Calculated properties

MACE-MPA-0 (machine-learned potential) gives Y4P2Se3 [No. 187] an elastic tensor component C44 of 9.81 GPa, a ν_VRH of 0.371, an aggregate compressional wave velocity V_P of 4.146 km s⁻¹, a v_t (polycrystal) of 1.877 km s⁻¹ and an elastic Debye temperature θ_D of 209.0 K.

PET-OMat-S (machine-learned potential) predicts that MnLiSrAs2 [No. 119] has an elastic tensor component C44 of 24.07 GPa, a ν_VRH of 0.258, an aggregate compressional wave velocity V_P of 4.002 km s⁻¹, a v_t (polycrystal) of 2.286 km s⁻¹ and an elastic Debye temperature θ_D of 274.1 K.

CHGNet 0.3.0 (machine-learned potential) gives calcite-type CdCO3 an elastic tensor component C44 of 23.25 GPa, a ν_VRH of 0.376, an aggregate compressional wave velocity V_P of 4.818 km s⁻¹, a v_t (polycrystal) of 2.152 km s⁻¹ and an elastic Debye temperature θ_D of 314.8 K.

r2SCAN meta-GGA gives B2 WMo [Pm-3m] an elastic tensor component C44 of 128.2 GPa, a ν_VRH of 0.294, an aggregate compressional wave velocity V_P of 5.802 km s⁻¹, a v_t (polycrystal) of 3.135 km s⁻¹ and an elastic Debye temperature θ_D of 416.0 K.

DFT (PBEsol) predicts that ordered Cd0.25Zn0.75O [No. 160] has an elastic tensor component C44 of 17.67 GPa, a ν_VRH of 0.401, an aggregate compressional wave velocity V_P of 5.257 km s⁻¹, a v_t (polycrystal) of 2.136 km s⁻¹ and an elastic Debye temperature θ_D of 307.6 K.

PET-OMat-S (machine-learned potential) predicts that Hf3W3CN5 [P3m1] has an elastic tensor component C44 of 172.4 GPa, a ν_VRH of 0.322, an aggregate compressional wave velocity V_P of 5.555 km s⁻¹, a v_t (polycrystal) of 2.850 km s⁻¹ and an elastic Debye temperature θ_D of 426.5 K.

PET-OMAD-S (machine-learned potential) gives Ga3In4Sb7 [No. 160] (R3m-ordered, unlike-pair fraction 29%) an elastic tensor component C44 of 20.16 GPa.

DFT (PBE) predicts that AgAlSSe [R3m] (remark: doubtful) has an elastic tensor component C44 of 11.65 GPa, a ν_VRH of 0.371, an aggregate compressional wave velocity V_P of 3.934 km s⁻¹, a v_t (polycrystal) of 1.782 km s⁻¹ and an elastic Debye temperature θ_D of 206.9 K.

DFT (PBEsol) predicts that ordered SnTe0.75Se0.25 [No. 160] has an elastic tensor component C44 of 39.53 GPa, a ν_VRH of 0.249, an aggregate compressional wave velocity V_P of 3.339 km s⁻¹, a v_t (polycrystal) of 1.931 km s⁻¹ and an elastic Debye temperature θ_D of 204.5 K.

DFT (PBEsol) predicts that L12 Mg3In [Pm-3m] has an elastic tensor component C44 of 21.81 GPa, a ν_VRH of 0.292, an aggregate compressional wave velocity V_P of 4.473 km s⁻¹, a v_t (polycrystal) of 2.426 km s⁻¹ and an elastic Debye temperature θ_D of 287.3 K.

PET-OMat-S (machine-learned potential) predicts that CrTiN2 [No. 164] has an elastic tensor component C44 of 155.4 GPa, a ν_VRH of 0.247, an aggregate compressional wave velocity V_P of 8.415 km s⁻¹, a v_t (polycrystal) of 4.877 km s⁻¹ and an elastic Debye temperature θ_D of 768.9 K.

PET-MAD-S 1.6 (machine-learned potential) predicts that PbSiP2 [No. 156] has an elastic tensor component C44 of 0.31 GPa and a ν_VRH of 0.296.

PET-OMat-S+D3(BJ) (machine-learned potential) predicts that ZnHgCdSe3 [No. 156] has an elastic tensor component C44 of 14.58 GPa, a ν_VRH of 0.354, an aggregate compressional wave velocity V_P of 3.408 km s⁻¹, a v_t (polycrystal) of 1.619 km s⁻¹ and an elastic Debye temperature θ_D of 181.0 K.

Experimentally, unstrained FeSi (B20, P213) has a Debye temperature of 680 K (from elastic constants). Experimentally, unstrained FeSi (P213) has a C44 of 125.2 GPa (single crystal, 300 K). DFT (PBE) predicts that FeSi [No. 198] (keeping the RuSi lattice) has an elastic tensor component C44 of 80.24 GPa, a largest atomic spin magnetic moment of 1.195 μB, a ν_VRH of 0.134, an aggregate compressional wave velocity V_P of 5.250 km s⁻¹, a v_t (polycrystal) of 3.413 km s⁻¹ and an elastic Debye temperature θ_D of 470.7 K.

MACE-MPA-0 (machine-learned potential) gives Ba2TaTiO6 [P4/mmm] an elastic tensor component C44 of 88.72 GPa, a ν_VRH of 0.251, an aggregate compressional wave velocity V_P of 6.017 km s⁻¹, a v_t (polycrystal) of 3.468 km s⁻¹ and an elastic Debye temperature θ_D of 477.7 K.

PET-MAD-S 1.6 (machine-learned potential) gives GaInAsBi [No. 160] an elastic tensor component C44 of 23.11 GPa, a ν_VRH of 0.268, an aggregate compressional wave velocity V_P of 3.558 km s⁻¹, a v_t (polycrystal) of 2.003 km s⁻¹ and an elastic Debye temperature θ_D of 213.2 K.